Computed values

| formula | space group | case | functional | remark | result | experimental value |
|---|---|---|---|---|---|---|
| Nb4AlC3 | P63/mmc | - | PBEsol | - | DOS near EF (about ±0.4 eV) 0.288 states/eV per atom | - |
| V4Mn3PbO12 | Im-3, #204 | - | LDA | - | DOS near EF (about ±0.4 eV) 0.539 states/eV per atom; near-EF spin polarization 38.16 %; highest spin magnetic moment among all atomic sites 3.634 μ_B | - |
| Ni3NF12 | Im-3m, #229 | - | PBE+U | - | highest spin magnetic moment among all atomic sites 1.700 μ_B | - |
| AlGaInSb3 | P3m1, #156 | - | r2SCAN+D3(BJ) | - | c44 22.82 GPa; Poisson's ratio from the Hill-averaged bulk and shear moduli 0.271; Vickers hardness predicted by an empirical model 4.260 GPa; vL (polycrystal) 4.147 km s⁻¹; vt (polycrystal) 2.323 km s⁻¹; elastic-constant Debye temperature TD 246.3 K | - |
| ilmenite-type MnTiO3 | - | - | PBEsol | not the ground state | calculated band gap 0.96 eV | - |
| SnC3 | P-4m2, #115 | - | PET-OMAD-S+D3(BJ) (machine-learned potential) | - | volume per atom 10.0 Å^3/atom | - |
| ZnGeN2 (zinc germanium dinitride) | P21/c, #14 | under uniaxial strain of +2% in the [100] direction | PET-MAD-S 1.6 (machine-learned potential) | - | volume per atom 12.1 Å^3/atom | unstrained ZnGeN2 (Pna21): volume = 11.40 Å³/atom (diffraction) |
| Y3SbTe6 | - | sheet | PBEsol | - | average nearest-neighbor distance 2.953 Å; vertical distance between the top and bottom atoms 7.229 Å; unit-cell parameter a 4.286 Å; cell parameter along the b axis 7.455 Å; Y-site bond length averaged over the 6 nearest neighbours 3.059 Å | - |
| CsRbTeI6 | F-43m | +3% uniaxial strain along [001] | HSE06 | - | calculated Eg^dir 2.194 eV | - |
| 1T-hafnium(IV) selenide | P-3m1, #164 | - | PET-OMat-S+D3(BJ) (machine-learned potential) | - | bulk modulus B 40 GPa | - |
| CdHgO2 | P4/mmm | +0.8% biaxial strain in the (001) plane | PBEsol | - | DOS near EF (about ±0.2 eV) 0.166 states/eV per atom; average vF 3.668 10⁵ m/s | - |
| Al3As2Sb | Cm, #8 | - | HSE06 | - | calculated band gap 1.51 eV | - |